Computed values

Task: estimate the DD-RSH-CAM result for CO2-III in Cmce (+2.25% biaxial strain in the (010) plane).
Answer: theoretical VBM–CBM gap 12.49 eV

Task: estimate the HISS result for NiO2 in I41/amd (remark: doubtful).
Answer: theoretical VBM–CBM gap 0.37 eV

Task: estimate the TPSS result for Fe₂SiZn in P4/mmm (uniaxially strained by +4.5% along [001]).
Answer: theoretical VBM–CBM gap 0.00 eV

Q: What does r2SCAN0 give for CAuClSe in Cmcm?
A: The theoretical VBM–CBM gap is 3.85 eV.

Q: What does DD-RSH-CAM give for lithium orthovanadate (Li₃VO₄) in C2/m?
A: The theoretical VBM–CBM gap is 2.98 eV.
When Li3VO4 (Pmn21) is measured, the optical gap is 3.87 eV (single crystal, UV-visible transmission edge).

Q: What does evGW0@PBEsol give for ordered LiIn₀.₅Ga₀.₅Se₂ in I-42m?
A: The theoretical VBM–CBM gap is 1.86 eV.

Q: What does HSE06 give for Ta6NbWC4N4 in Fmm2 (+1% uniaxial strain along [010])?
A: The theoretical VBM–CBM gap is 0.00 eV.

Task: estimate the HSE06 result for Co₂Ni₃Pd₂ in Cm.
Answer: theoretical VBM–CBM gap 0.00 eV

Q: What does HSE06 give for Al₃NiTi in P3m1?
A: The theoretical VBM–CBM gap is 0.00 eV.

Task: estimate the HSE06 result for hexalithium uranate (Li₆UO₆) in R-3m ((0001) biaxial strain, ε = +3%).
Answer: theoretical VBM–CBM gap 4.03 eV

Task: estimate the CAM-B3LYP result for In₆O₁₂W in R-3 ((11-20) biaxial strain, ε = +0.75%).
Answer: theoretical VBM–CBM gap 6.72 eV

Q: What does B1WC give for CsHgKPb in Ama2?
A: The theoretical VBM–CBM gap is 0.95 eV.

Q: What does sX-LDA give for Re3S3SeTe2 in Cm (remark: doubtful)?
A: The theoretical VBM–CBM gap is 0.18 eV.

Q: What does PBE0 give for Cd3CaO4 in Cmmm?
A: The theoretical VBM–CBM gap is 2.21 eV.

Q: What does r²SCAN give for ordered Pd₅Se₀.₅S₃.₅ in P1 (uniaxially strained by -2% along [010])?
A: The theoretical VBM–CBM gap is 0.00 eV.

Task: estimate the OFR2 result for SrSbVO5 in P-1 (-3% biaxial strain in the (100) plane).
Answer: theoretical VBM–CBM gap 2.35 eV

Task: estimate the PBEsol result for BCo₃Sn in Pm-3m (under +0.75% shear between [001] and [110]).
Answer: theoretical VBM–CBM gap 0.00 eV

Q: What does TPSS give for CdHgS2 in R3m?
A: The theoretical VBM–CBM gap is 0.29 eV.

Task: estimate the r2SCANh result for elpasolite Cs₂F₆GaK (uniaxially strained by +3% along [001]).
Answer: theoretical VBM–CBM gap 8.09 eV

Task: estimate the LDA (VWN) result for SbSrZr in I4/mmm.
Answer: theoretical VBM–CBM gap 0.00 eV

Q: What does SG4 give for Ti15Ru in Pm-3m?
A: The theoretical VBM–CBM gap is 0.00 eV.

Q: What does MVS give for Ga3B2Sb5 in I-4m2?
A: The theoretical VBM–CBM gap is 0.37 eV.

Task: estimate the PBEsol result for Sr2Au10AlGa in P-4m2 (-3% uniaxial strain along [001], other dimensions held).
Answer: theoretical VBM–CBM gap 0.00 eV

Q: What does PBEsol+D3(BJ) give for Cu₂O₄Zn in I4₁/a?
A: The theoretical VBM–CBM gap is 0.64 eV.

Task: estimate the HSE06 result for Zn3CdHgSeTe4 in Pm.
Answer: theoretical VBM–CBM gap 0.80 eV

Q: What does rev-vdW-DF2 give for CuInI4 in C2/m (at 2 GPa)?
A: The theoretical VBM–CBM gap is 0.00 eV.

Q: What does PBEsol give for Ag₆HfMg₃Ti₂ in Cmmm?
A: The theoretical VBM–CBM gap is 0.00 eV.

Task: estimate the HSE03 result for O₄PbSr₃ in Pm-3m (constrained to the Sr₃CaO₄ lattice).
Answer: theoretical VBM–CBM gap 1.91 eV

Task: estimate the evGW@r2SCAN result for BeSeTeZn in Pmm2 (-3% (010) biaxial strain, out-of-plane dimension fixed).
Answer: theoretical VBM–CBM gap 2.60 eV

Task: estimate the r²SCAN result for Ta₅W in P-3m1.
Answer: theoretical VBM–CBM gap 0.00 eV

Task: estimate the r²SCAN result for CuLa₂Ni in Amm2 (under +4.5% shear between [100] and [001]).
Answer: theoretical VBM–CBM gap 0.00 eV

Q: What does r2SCANh give for Cd5OTe4 in I-4m2?
A: The theoretical VBM–CBM gap is 1.30 eV.